In the lab, Li3PO4 (Pnma) shows an optical gap of 8.16 eV (single crystal, 293 K, optical absorption edge at K = 100 cm-1).
Q: What does GGA-PBEsol give for Li3PO4 (space group P-43m, No. 215)?
A: The calculated smallest direct gap is 5.708 eV.

Task: estimate the vdW-DF3-opt1 result for TlSiS3 (space group P-31m, No. 162) (remark: without LO-TO splitting).
Answer: highest zone-center phonon frequency 516 cm-1

Task: estimate the MACE-MPA-0 (machine-learned potential) result for Ru3Al (space group Fm-3m, No. 225) (in the unit cell of Fe3Al) (remark: without LO-TO splitting).
Answer: highest zone-center phonon frequency 368 cm-1

Q: What does HISS give for La2Al3Ge (space group Pmm2, No. 25)?
A: The volume is 24.3 Å³/atom.

Task: estimate the r²SCAN result for BaScCu2Ge2 (space group P-3m1, No. 164).
Answer: density of states within about 0.2 eV of the Fermi level 0.370 states/eV per atom, Drude plasma energy (mean over directions) 3.222 eV, Drude plasma energy (in the basal plane) 3.524 eV, Drude plasma energy (along c) 2.512 eV, resistivity times mean free path, ρλ (mean over directions) 25.09 10⁻¹⁶ Ω m² and resistivity times mean free path, ρλ (in the basal plane) 22.25 10⁻¹⁶ Ω m²

Q: What does MS-PBEl give for Zr3RhGa3Ge2 (space group P-62m, No. 189)?
A: The density of states within about 0.2 eV of the Fermi level is 0.724 states/eV per atom.

Task: estimate the HSE result for ordered Cd0.2Mg0.4Zn0.4S0.2Te0.8 (space group Cm, No. 8).
Answer: calculated band gap 2.19 eV

Q: What does LDA give for Sr2ZnO3 (space group Immm, No. 71) (remark: doubtful: it includes the strain energy of another functional's geometry)?
A: The formation energy is -2.69 eV/atom.

Task: estimate the LAK result for TaCr2 (space group Fd-3m) (-2% uniaxial strain along [111]).
Answer: density of states within about 0.2 eV of the Fermi level 0.783 states/eV per atom, energy relative to the unstrained cell 4.728 meV/atom and uniaxial stress, positive in tension -5.280 GPa

Q: What does GW (G₀W₀@HSE06) give for Cs2SCl4IBr (space group I4mm)?
A: The calculated smallest direct gap is 3.833 eV.

Q: What does HSE give for BaLa2Ir (space group R3m)?
A: The calculated band gap is 0.00 eV.

Q: What does r²SCAN give for La2Ni3Ge (space group P-6m2, No. 187)?
A: The volume is 20.1 Å³/atom.

Task: estimate the rVV10 result for MnGe2SeTe2 (space group P3m1, No. 156) (remark: not the ground state).
Answer: lowest optical phonon at the zone centre (negative if imaginary) 49.14 cm⁻¹

When unstrained HfSiO4 (I41/amd) is measured, the thermal conductivity is 11 W/(m K) (polycrystal, 295 K) and the thermal conductivity is 13.3 W/(m K) (polycrystal, 97.6% dense, 303 K, laser flash and hot disk).
Task: estimate the r²SCAN result for zircon-type HfSiO4 (uniaxially strained by -3% along [110]).
Answer: lowest optical phonon at the zone centre (negative if imaginary) 136.3 cm⁻¹, mean lattice thermal conductivity at 300 K 20.55 W/(m K), lattice thermal conductivity across the c axis at 300 K 20.24 W/(m K), lattice thermal conductivity along the c axis at 300 K 21.17 W/(m K) and mean lattice thermal conductivity at 300 K with a single isotope of each element 20.69 W/(m K)

Q: What does r²SCAN give for LuPd (space group P21/m, No. 11)?
A: The density of states within about 0.4 eV of the Fermi level is 0.558 states/eV per atom.

Q: What does PET-OMat-S (machine-learned potential) give for Ti3AlCo4 (space group Im-3m)?
A: The volume is 12.9 Å³/atom.

Q: What does OFR2 give for In3BN2P2 (space group P-4m2, No. 115)?
A: The density of states within about 0.2 eV of the Fermi level is 0.113 states/eV per atom.

In the lab, unstrained Co2FeSi (L2_1 full Heusler, Fm-3m) shows an ordered moment of 2.6 μB (for Fe, 300 K, XMCD at L2).
Task: estimate the GGA-PBEsol result for Co2FeSi (space group Fm-3m) (-3.6% uniaxial strain along [001], other dimensions held).
Answer: density of states within about 0.2 eV of the Fermi level 1.200 states/eV per atom, mean Fermi velocity 2.154 10⁵ m/s, spin polarisation near the Fermi level -68.29 %, largest spin moment on one atom 2.627 μB, energy relative to the unstrained cell 13.82 meV/atom and uniaxial stress, positive in tension -10.92 GPa

Q: What does GGA-PBEsol give for CsGeSbBr6 (space group P312, No. 149) (remark: without LO-TO splitting)?
A: The highest zone-center phonon frequency is 191 cm-1.

Task: estimate the r2SCAN+SOC result for Mg3Ir2RhIn3 (space group P-62m).
Answer: density of states within about 0.2 eV of the Fermi level 0.443 states/eV per atom

Task: estimate the LDA result for CaGaH5 (space group P21, No. 4) ((001) biaxial strain, ε = +2%).
Answer: volume 10.0 Å³/atom

Task: estimate the PET-OMat-S (machine-learned potential) result for ordered Cs0.5Rb0.5InI2 (space group C2, No. 5).
Answer: volume 51.8 Å³/atom

Q: What does r²SCAN give for CsPtH2 (space group Cmcm, No. 63)?
A: The formation energy is -0.37 eV/atom.

Task: estimate the GGA-PBEsol result for Hf4Mo (space group I4/m).
Answer: elastic constant C33 224.9 GPa, elastic constant C44 56.41 GPa, Poisson's ratio (Hill average) 0.312, longitudinal speed of sound in a polycrystal 3.732 km/s, transverse speed of sound in a polycrystal 1.951 km/s and elastic Debye temperature 239.0 K